Computed values

crystal & space group & case & method & remark & result & experiment \\
\hline
rhombohedral Nb3Cr3Si2 & R32, no. 155 & - & MACE-MPA-0 (machine-learned potential) & - & single-crystal elastic constant C44 115.2 GPa & - \\
InAuNiSn & P3m1 & - & MACE-MPA-0 (machine-learned potential) & - & single-crystal elastic constant C44 37.34 GPa; Poisson's ratio νH in the Hill approximation 0.337; polycrystalline longitudinal elastic wave velocity vl 3.520 km s⁻¹; transverse elastic wave velocity in the polycrystal 1.744 km s⁻¹; elastic Debye temperature θD 213.4 K & - \\
trigonal ordered Na1.5Li1.5P & P3m1, no. 156 & - & GGA-PBE & - & single-crystal elastic constant C44 7.03 GPa & - \\
wurtzite GaAs & - & - & GFN1-xTB (tight binding) & - & single-crystal elastic constant C44 21.98 GPa; Poisson's ratio νH in the Hill approximation 0.275; empirically predicted hardness HV 4.322 GPa; polycrystalline longitudinal elastic wave velocity vl 4.296 km s⁻¹; transverse elastic wave velocity in the polycrystal 2.395 km s⁻¹; elastic Debye temperature θD 275.0 K & GaAs (F-43m): Poisson's ratio = 0.24, Vickers hardness = 6.8 GPa (load 0.5 N, 295 K), longitudinal speed of sound = 5.24 km/s, transverse speed of sound = 3.35 km/s (single crystal, 300 K, piezoelectrically active shear mode), Debye temperature = 360 K (300 K) \\
tetragonal ordered Cd0.5Zn0.5O & P-4m2, no. 115 & - & PET-OMat-S (machine-learned potential) & - & single-crystal elastic constant C44 43.24 GPa; Poisson's ratio νH in the Hill approximation 0.373; polycrystalline longitudinal elastic wave velocity vl 4.967 km s⁻¹; transverse elastic wave velocity in the polycrystal 2.235 km s⁻¹; elastic Debye temperature θD 307.4 K & - \\
trigonal Zn2HgCd3Te6 & P3m1, no. 156 & - & Stillinger-Weber (force field) & - & single-crystal elastic constant C44 15.94 GPa; Poisson's ratio νH in the Hill approximation 0.319; polycrystalline longitudinal elastic wave velocity vl 3.406 km s⁻¹; transverse elastic wave velocity in the polycrystal 1.755 km s⁻¹; elastic Debye temperature θD 184.4 K & - \\
trigonal Se & P3_121, no. 152 & - & PET-OMat-S+D3(BJ) (machine-learned potential) & - & single-crystal elastic constant C44 29.98 GPa; Poisson's ratio νH in the Hill approximation 0.254; polycrystalline longitudinal elastic wave velocity vl 2.940 km s⁻¹; transverse elastic wave velocity in the polycrystal 1.689 km s⁻¹; elastic Debye temperature θD 190.3 K & C44 = 18.3 GPa (at room temperature, on a single crystal), Poisson's ratio = 0.27 (from measured elastic constants, ultrasonic), longitudinal speed of sound = 3350 m/s (293 K), Debye temperature = 150 K (hexagonal, determined at low temperature); Se (amorphous): transverse speed of sound = 0.96 km/s (290 K) \\
Mg2SnSiP4 & I-4 & - & SevenNet-0 (machine-learned potential) & - & single-crystal elastic constant C44 30.79 GPa & - \\
tetragonal Al3Mo & I4/mmm, no. 139 & - & GGA-PBE & - & single-crystal elastic constant C44 90.54 GPa & - \\
hexagonal Sn2W & P6_222, no. 180 & - & PET-OMAD-S (machine-learned potential) & - & single-crystal elastic constant C44 57.28 GPa; Poisson's ratio νH in the Hill approximation 0.297; polycrystalline longitudinal elastic wave velocity vl 4.417 km s⁻¹; transverse elastic wave velocity in the polycrystal 2.375 km s⁻¹; elastic Debye temperature θD 295.2 K & - \\
4H-Ge & P63/mmc & started as P63/mmc & GFN1-xTB (tight binding) & - & single-crystal elastic constant C44 27.79 GPa; Poisson's ratio νH in the Hill approximation 0.311; empirically predicted hardness HV 4.560 GPa; polycrystalline longitudinal elastic wave velocity vl 4.713 km s⁻¹; transverse elastic wave velocity in the polycrystal 2.470 km s⁻¹; elastic Debye temperature θD 283.7 K & Ge (Fd-3m): Poisson's ratio = 0.278 (close to -s12/s11, cube-axis value); Ge (cubic, Fd-3m): longitudinal speed of sound = 5.295 km/s (0 K), transverse speed of sound = 3.2 km/s; Ge (diamond, Fd-3m): Knoop hardness = 800 kgf/mm² (298 K), Debye temperature = 370 K \\
alpha-Bi2Mg3 & - & - & SevenNet-0 (machine-learned potential) & - & single-crystal elastic constant C44 13.75 GPa; Poisson's ratio νH in the Hill approximation 0.349; polycrystalline longitudinal elastic wave velocity vl 2.719 km s⁻¹; transverse elastic wave velocity in the polycrystal 1.311 km s⁻¹; elastic Debye temperature θD 142.6 K & longitudinal speed of sound = 3.12 km/s (polycrystal, resonant ultrasound spectroscopy), transverse speed of sound = 1.522 km/s (polycrystal, resonant ultrasound spectroscopy), Debye temperature = 175 K (single crystal, calorimetric, T^3 term of low-temperature heat capacity) \\
Zn5S4Se & R3m & - & Stillinger-Weber (force field) & - & single-crystal elastic constant C44 25.32 GPa & - \\
cubic Fe & Fm-3m, no. 225 & - & GGA-PBE & doubtful & single-crystal elastic constant C44 240.6 GPa; Poisson's ratio νH in the Hill approximation 0.250; polycrystalline longitudinal elastic wave velocity vl 7.539 km s⁻¹; transverse elastic wave velocity in the polycrystal 4.354 km s⁻¹; elastic Debye temperature θD 662.9 K & Fe (Im-3m): Poisson's ratio = 0.3 (polycrystalline average), longitudinal speed of sound = 6 km/s (298 K, isotropic average from elastic moduli), transverse speed of sound = 3240 m/s, or 3.24 km/s (298 K, Armco iron), Debye temperature = 457 K (calorimetric, from low-temperature heat capacity) \\
cubic NiSi2 & Fm-3m, no. 225 & - & GGA-PBE & - & single-crystal elastic constant C44 69.55 GPa & - \\
tetragonal ordered Sc0.5Ga0.5N & P4/mmm, no. 123 & on the lattice of ScInN2 & PET-OMAD-S (machine-learned potential) & - & single-crystal elastic constant C44 128.2 GPa & - \\